Simulation summary

Within BEEF-vdW, Cu3Pd3In2SnSb in Pm (+1.5% biaxial strain in the (001) plane, other dimensions held) is found to have a density of states within about 0.2 eV of the Fermi energy of 0.301 states/eV per atom. Within r2SCAN meta-GGA, Pb2Ge3C in P3m1 is found to have a density of states within about 0.2 eV of the Fermi energy of 0.184 states/eV per atom. Ti2Ta2N3 in I4/mmm was studied in AM05, where its density of states within about 0.2 eV of the Fermi energy equals 0.504 states/eV per atom. Mn2Se3 in R-3 was studied in DFT (PBEsol), where its density of states within about 0.2 eV of the Fermi energy equals 0.633 states/eV per atom and its maximum atom-resolved spin moment equals 2.648 μB. Within r²SCAN+SOC, L10 PtNi (+1.2% (100) biaxial strain) is found to have a density of states within about 0.2 eV of the Fermi energy of 1.040 states/eV per atom, a maximum atom-resolved spin moment of 0.880 μB and a maximum on-site orbital magnetic moment (absolute value) of 0.066 μB. When unstrained Ni0.5Pt0.5 (alloy, Fm-3m) is measured, the ordered moment is 0.28 μB (for Ni, magnetic diffuse neutron scattering). Within SOGGA, As2Te5 in C2/m is found to have a density of states within about 0.2 eV of the Fermi energy of 0.115 states/eV per atom. Within rMS-RPBEl, YFeGa in P4/nmm (-2% biaxial strain in the (110) plane) is found to have a density of states within about 0.2 eV of the Fermi energy of 0.577 states/eV per atom, an E(ε) − E(0) of 9.436 meV per atom and an average in-plane stress (tensile positive) of -3.662 GPa. Hf5Os4Co in P4/mmm was studied in BLYP, where its density of states within about 0.2 eV of the Fermi energy equals 0.417 states/eV per atom. Ru3Rh in Pmm2 was studied in DFT (PBEsol), where its density of states within about 0.2 eV of the Fermi energy equals 0.870 states/eV per atom and its Fermi-surface average of vF equals 5.171 10⁵ m/s. CuIr2Ti3 in P-3m1 was studied in DFT (PBEsol), where its density of states within about 0.2 eV of the Fermi energy equals 0.791 states/eV per atom. Within HSE06 hybrid DFT, Ca5Au4In in P4/mmm is found to have a density of states within about 0.2 eV of the Fermi energy of 0.448 states/eV per atom. CuIrTi2Hf2 in P4/mmm was studied in vdW-DF-C09, where its density of states within about 0.2 eV of the Fermi energy equals 0.481 states/eV per atom. In4NAs3 in P3m1 (on the lattice of In4NP3) was studied in TM, where its density of states within about 0.2 eV of the Fermi energy equals 0.081 states/eV per atom. Within MGGAC, Ga2Mn2Si in P-3m1 is found to have a density of states within about 0.2 eV of the Fermi energy of 0.459 states/eV per atom, an electron spin polarization in an energy window around EF of -36.77 % and a maximum atom-resolved spin moment of 2.524 μB. Within r²SCAN+rVV10, Ag2Cu2Zn in R-3m is found to have a density of states within about 0.2 eV of the Fermi energy of 0.267 states/eV per atom. Within DFT (PBEsol), SrYMg4Pt2 in Amm2 (+1% uniaxial strain along [100]) is found to have a density of states within about 0.2 eV of the Fermi energy of 0.566 states/eV per atom, an E(ε) − E(0) of 0.419 meV per atom and a σ_uniaxial (tensile > 0) of 0.584 GPa. CrMnSe4 in C2/m was studied in SOGGA, where its density of states within about 0.2 eV of the Fermi energy equals 0.383 states/eV per atom, its electron spin polarization in an energy window around EF equals 55.77 % and its maximum atom-resolved spin moment equals 3.002 μB. Within r2SCAN meta-GGA, In3Au3Ni3Pd in P3m1 is found to have a density of states within about 0.2 eV of the Fermi energy of 0.494 states/eV per atom. Pt3Al in Pm-3m (+0.8% biaxial strain in the (110) plane) was studied in r2SCAN meta-GGA, where its density of states within about 0.2 eV of the Fermi energy equals 0.661 states/eV per atom, its Fermi-surface average of vF equals 3.972 10⁵ m/s, its E(ε) − E(0) equals 2.538 meV per atom and its average in-plane stress (tensile positive) equals 3.320 GPa. Within DFT (PBEsol), Cr2B3 in Cmcm (+1% strain along [010], no Poisson relaxation) is found to have a density of states within about 0.2 eV of the Fermi energy of 0.627 states/eV per atom, an E(ε) − E(0) of 1.379 meV per atom and a σ_uniaxial (tensile > 0) of 6.159 GPa. Within r2SCAN meta-GGA, IrY3 in Cmcm (at a pressure of 8 GPa) is found to have a density of states within about 0.2 eV of the Fermi energy of 0.893 states/eV per atom. Al4Au3Ba2As in P-4m2 was studied in r2SCAN meta-GGA, where its density of states within about 0.2 eV of the Fermi energy equals 0.515 states/eV per atom, its Voigt–Reuss–Hill shear modulus equals 28.76 GPa, its polycrystalline Young's modulus (Hill) equals 75.93 GPa, its elastic stiffness constant C11 equals 111.3 GPa, its elastic stiffness constant C12 equals 44.93 GPa and its elastic stiffness constant C13 equals 55.60 GPa. Within HSE06 hybrid DFT, Cd2Cu2PAs in P-6m2 (on the lattice of Ca2Cu2PAs) is found to have a density of states within about 0.2 eV of the Fermi energy of 0.220 states/eV per atom. AlFeRu2 in Fm-3m (+1.6% (110) biaxial strain) was studied in HSE06 hybrid DFT (remark: not the ground state), where its density of states within about 0.2 eV of the Fermi energy equals 0.572 states/eV per atom, its electron spin polarization in an energy window around EF equals 67.03 % and its maximum atom-resolved spin moment equals 3.430 μB.